We ran PBEsol on B1 LiBr and found that its bulk modulus is 29 GPa. Experiment gives it a bulk modulus of 23.8 GPa (NaCl structure, 298 K, adiabatic). When AgCuAl3 (P3m1, trigonal) is calculated with SevenNet-0 (machine-learned potential), the VRH shear modulus G is 8.14 GPa, the VRH-averaged elastic modulus E is 23.72 GPa, the elastic stiffness c11 is 112.8 GPa, the elastic stiffness c12 is 90.20 GPa, the elastic stiffness c13 is 79.18 GPa and the elastic stiffness c33 is 113.8 GPa. When CdBeSSe (P3m1, trigonal) is calculated with PBEsol, the electron band mass is 0.18 m_0. When perovskite-type LaRh3B is calculated with PBEsol, the unit-cell edge length a is 4.224 Å, the volumetric mass density is 10.10 g/cm^3 and the mean distance to the closest neighbouring atom is 2.287 Å. Experiment gives LaRh3B (Pm-3m) a = 4.242 Å (diffraction). When B2 HfRu (Pm-3m, cubic) is calculated with PBEsol (remark: doubtful), the electron-phonon interaction constant lambda is 0.115. When HfTiNbN3 (I4mm, tetragonal) is calculated with MACE-MPA-0 (machine-learned potential), the elastic stiffness c44 is 74.14 GPa, the ν (Hill average) is 0.321, the polycrystalline longitudinal elastic wave velocity vl is 6.728 km s⁻¹, the polycrystalline transverse sound velocity is 3.458 km s⁻¹ and the Debye temperature from elastic wave velocities is 520.2 K. When LaSBr (P4/nmm, tetragonal) is calculated with PET-OMat-S+D3(BJ) (machine-learned potential), the atomic volume is 25.3 A^3/atom. When NaNS3 (R-3c) is calculated with PBEsol (remark: doubtful), the c-axis length is 14.02 Å.